Simulation summary

Crystal & Space group & Case & Method & Remark & Polycrystalline transverse sound velocity [km s⁻¹] & θ_D^el [K] & lab value \\
\hline
Na2SnCl4 & Cmmm & on the lattice of Na2SnBr4 & DFT (PBEsol) & - & 1.503 & 158.3 & - \\
Y4SiPTeSe & Imma, orthorhombic & C2/m ordered phase, 100% dissimilar pairs & SevenNet-0 (machine-learned potential) & - & 2.470 & 278.3 & - \\
Zn2BaSi & P63/mmc, hexagonal & - & DFT (r2SCAN) & - & 2.000 & 232.4 & - \\
Sb4N6S & Pnnm, orthorhombic & - & DFT (r2SCAN) & - & 2.063 & 246.7 & - \\
AlInAsSb & Pmc21, orthorhombic & - & DFT (r2SCAN) & - & 2.493 & 270.0 & - \\
Al6P3AsSb2 & P3m1, trigonal & - & DFT (r2SCAN) & - & 3.564 & 410.4 & - \\
BiNaS2 & Cm, monoclinic & - & PET-OMAD-S (machine-learned potential) & - & 1.909 & 220.6 & - \\
ZrMgK2Se3S & C2/m, monoclinic & C2/m ordered phase, 50% dissimilar pairs & PET-OMat-S (machine-learned potential) & - & 2.504 & 279.3 & - \\
InGa5N3As3 & Pmm2 & - & DFT (r2SCAN) & - & 3.164 & 405.8 & - \\
CsIBr & C2/m, monoclinic & C2/m ordered phase, 100% dissimilar pairs & MACE-MPA-0 (machine-learned potential) & - & 0.921 & 80.68 & - \\
MnLiRb2H6 & P-3m1, trigonal & - & DFT (PBEsol) & - & 1.949 & 264.9 & - \\
MgZnSe2 & P1, triclinic & - & PET-OMAD-S (machine-learned potential) & - & 2.071 & 239.4 & - \\
NiCoTa4 & Cccm, orthorhombic & - & PET-OMat-S (machine-learned potential) & - & 2.195 & 294.1 & - \\
SrRuO3 & P21/m & - & HSEsol & - & 3.500 & 506.2 & SrRuO3 (Pnma): transverse speed of sound 3.083 km/s (polycrystal, 295 K, experimental column of Table IV), Debye temperature 413 K (polycrystal, calorimetric, T^3 term of the low-temperature specific heat) \\
BiPbAsS5 & P-1, triclinic & - & DFT (r2SCAN) & - & 1.723 & 190.7 & - \\
MoV2Ti & Immm, orthorhombic & - & DFT (PBEsol) & - & 2.882 & 397.7 & - \\
Co3MoSi2 & P4/mmm, tetragonal & same cell size and shape as MoRu3Si2 & DFT (PBEsol) & - & 2.660 & 376.8 & - \\
ZrNa2SO6 & R-3, rhombohedral & - & DFT (PBEsol) & doubtful & 4.325 & 662.9 & - \\
Mg2PAs3 & Cmc21 & - & DFT (PBEsol) & - & 2.233 & 258.3 & - \\
FeTa5 & P4/mmm, tetragonal & - & DFT (PBEsol) & - & 2.065 & 272.3 & - \\
Mg2HgTe3 & Imm2, orthorhombic & - & DFT (r2SCAN) & - & 1.637 & 168.4 & - \\
SrMgSn2Se4 & Imma & Imma order with 62% unlike pairs & PET-OMAD-S (machine-learned potential) & - & 2.191 & 245.8 & - \\
MnNi12Ag3 & P4/mmm & - & DFT (PBEsol) & - & 2.933 & 431.1 & - \\
Al2FeB2 & P4/mbm, tetragonal & - & DFT (r2SCAN) & - & 5.478 & 852.4 & - \\